Computed values

- monoclinic Co3NiSi8 (C2/m), (100)-plane biaxial strain: +2.4%: PBE lattice constant a 12.41 Å, lattice parameter b 3.886 Å, length of lattice vector c 6.727 Å, calculated density 4.790 g/cm³, mean nearest-neighbor separation 2.321 Å, smallest first-neighbour distance of cobalt 2.303 Å
- Hf2CTe2 (I4/mmm): rev-vdW-DF2 lattice constant a 4.429 Å, length of lattice vector c 13.00 Å, calculated density 8.130 g/cm³, mean nearest-neighbor separation 2.520 Å
- orthorhombic SnPbSi2Ge4 (Fmm2), (001)-plane biaxial strain: -1.5%: PBEsol lattice constant a 8.138 Å, lattice parameter b 8.193 Å, length of lattice vector c 11.99 Å, calculated density 5.589 g/cm³, mean nearest-neighbor separation 2.488 Å, smallest first-neighbour distance of lead 2.620 Å
- beta-MoGe2 (I4/mmm), +1% biaxial strain in the (001) plane: PBEsol lattice constant a 3.332 Å, length of lattice vector c 8.154 Å, calculated density 8.851 g/cm³, mean nearest-neighbor separation 2.664 Å, smallest first-neighbour distance of molybdenum 2.702 Å, d_max from Mo to its first coordination shell 2.754 Å; vs lab value: unstrained MoGe2 (β, I4/mmm): a = 3.313, c = 8.195 Å (X-ray diffraction); unstrained MoGe2 (β, MoSi2 type, I4/mmm): density 8.91 g/cm³ (X-ray)
- orthorhombic AlB5P6 (Amm2), at 6 GPa: rev-vdW-DF2 lattice constant a 6.254 Å, lattice parameter b 3.254 Å, length of lattice vector c 17.40 Å, calculated density 2.502 g/cm³, mean nearest-neighbor separation 1.870 Å, smallest first-neighbour distance of aluminum 2.119 Å
- tetragonal La2CuAl (P4/mmm): PBE lattice constant a 3.668 Å, length of lattice vector c 7.731 Å, calculated density 5.881 g/cm³, mean nearest-neighbor separation 3.215 Å
- orthorhombic La2TiO5, +1.6% axial strain in the [100] direction: r2SCAN lattice constant a 11.21 Å, lattice parameter b 3.914 Å, length of lattice vector c 11.35 Å, calculated density 5.415 g/cm³, mean nearest-neighbor separation 2.075 Å, smallest first-neighbour distance of titanium 1.792 Å; vs lab value: La2TiO5 (Pnma): a = 11.009, b = 3.943, c = 11.406 Å (diffraction, on the paper's own axes); unstrained La2TiO5 (Pnma): density 5500 kg/m³, or 5.5 g/cm³
- rhombohedral PbSnP2 (R3m), (0001)-plane biaxial strain: +4.5%: PBE+D3(BJ) lattice constant a 4.200 Å, length of lattice vector c 25.54 Å, calculated density 4.952 g/cm³, mean nearest-neighbor separation 2.594 Å, smallest first-neighbour distance of phosphorus 2.494 Å, d_max from P to its first coordination shell 2.750 Å
- tetragonal RbPb2I5 (I4/mcm), (110)-plane biaxial strain: +2.25%: PBEsol lattice constant a 8.922 Å, length of lattice vector c 15.79 Å, calculated density 5.995 g/cm³, mean nearest-neighbor separation 3.241 Å, smallest first-neighbour distance of lead 3.115 Å, d_max from Pb to its first coordination shell 3.533 Å
- hexagonal Ag3Cu2In (P-6m2), (0001)-plane biaxial strain: +1.5%: PBE lattice constant a 3.010 Å, length of lattice vector c 13.26 Å, calculated density 9.025 g/cm³, mean nearest-neighbor separation 2.765 Å, smallest first-neighbour distance of indium 2.782 Å, d_max from In to its first coordination shell 3.010 Å
- orthorhombic LaLuNi2O6 (Imm2), FM spin arrangement: PBEsol lattice constant a 5.274 Å, lattice parameter b 7.504 Å, length of lattice vector c 5.335 Å, calculated density 8.294 g/cm³, mean nearest-neighbor separation 1.987 Å
- orthorhombic ordered TiSi0.5Ge0.5 (Pmmm): PBEsol lattice constant a 3.629 Å, lattice parameter b 3.769 Å, length of lattice vector c 4.343 Å, calculated density 5.491 g/cm³, mean nearest-neighbor separation 2.616 Å, smallest first-neighbour distance of titanium 2.616 Å
- BeZnSeTe (Pmm2), +2.4% biaxial strain in the (100) plane: PBE+D3(BJ) lattice constant a 3.913 Å, lattice parameter b 4.053 Å, length of lattice vector c 5.857 Å, calculated density 5.022 g/cm³, mean nearest-neighbor separation 2.467 Å, smallest first-neighbour distance of selenium 2.419 Å
- monoclinic Ta2N2PCl (Pc), (010)-plane biaxial strain: -1%: PBE lattice constant a 5.951 Å, lattice parameter b 5.364 Å, length of lattice vector c 5.508 Å, calculated density 8.817 g/cm³, mean nearest-neighbor separation 2.220 Å, smallest first-neighbour distance of phosphorus 2.520 Å
- monoclinic ordered Sn0.4Ge0.6Te (C2/m), (001)-plane biaxial strain: +1.5%: PBEsol lattice constant a 14.46 Å, lattice parameter b 4.341 Å, length of lattice vector c 10.39 Å, calculated density 6.391 g/cm³, mean nearest-neighbor separation 2.989 Å, smallest first-neighbour distance of germanium 2.946 Å
- trigonal ordered Si1.5Ge0.5C (P3m1), at 4.5 GPa: rev-vdW-DF2 lattice constant a 3.000 Å, length of lattice vector c 20.39 Å, calculated density 3.781 g/cm³, mean nearest-neighbor separation 1.962 Å, smallest first-neighbour distance of germanium 2.468 Å, d_max from Ge to its first coordination shell 2.508 Å
- hexagonal Rh5B4 (P6_3/mmc), at 15 GPa: r2SCAN lattice constant a 3.282 Å, length of lattice vector c 19.80 Å, calculated density 10.03 g/cm³, mean nearest-neighbor separation 2.098 Å, smallest first-neighbour distance of rhodium 2.050 Å, d_max from Rh to its first coordination shell 2.247 Å; vs lab value: Rh5B4 (hexagonal, P63/mmc) at ambient pressure: a = 3.306, c = 20.394 Å, density 9.6 g/cm³ (theoretical density)
- cubic YMn4Co3O12 (Im-3): PBE+U lattice constant a 7.430 Å
- orthorhombic PdAuBi8 (C222): PBEsol lattice constant a 6.638 Å, lattice parameter b 12.68 Å, length of lattice vector c 6.718 Å, calculated density 11.61 g/cm³, mean nearest-neighbor separation 2.915 Å, smallest first-neighbour distance of bismuth 2.880 Å
- hexagonal Cs2Se (P6_3/mmc): PBE lattice constant a 6.067 Å, length of lattice vector c 8.210 Å, calculated density 4.376 g/cm³, mean nearest-neighbor separation 3.688 Å, smallest first-neighbour distance of selenium 3.503 Å, d_max from Se to its first coordination shell 3.503 Å; vs lab value: Cs2Se (phase not stated): density 4.39 g/cm³ (pycnometric)
- HfZrN2 (P-6m2): PBE lattice constant a 3.172 Å, length of lattice vector c 16.42 Å, calculated density 10.36 g/cm³, mean nearest-neighbor separation 2.280 Å, smallest first-neighbour distance of zirconium 2.287 Å, d_max from Zr to its first coordination shell 2.304 Å
- monoclinic LiNbO3 (C2/m), -1.6% axial strain in the [100] direction: PBEsol lattice constant a 4.940 Å, lattice parameter b 9.679 Å, length of lattice vector c 5.033 Å, calculated density 4.169 g/cm³, mean nearest-neighbor separation 1.965 Å, smallest first-neighbour distance of lithium 2.049 Å; vs lab value: unstrained LiNbO3 (R3c): density 4.64 g/cm³ (298 K)
- orthorhombic TiNbSi2 (Pmmm), -1.5% axial strain in the [010] direction: LDA lattice constant a 3.551 Å, lattice parameter b 3.683 Å, length of lattice vector c 4.444 Å, calculated density 5.626 g/cm³, mean nearest-neighbor separation 2.558 Å, smallest first-neighbour distance of niobium 2.558 Å
- Co4NiGe (P-6m2), at 5 GPa: r2SCAN lattice constant a 3.957 Å, length of lattice vector c 4.872 Å, calculated density 9.224 g/cm³, mean nearest-neighbor separation 2.309 Å, smallest first-neighbour distance of cobalt 2.285 Å, d_max from Co to its first coordination shell 2.608 Å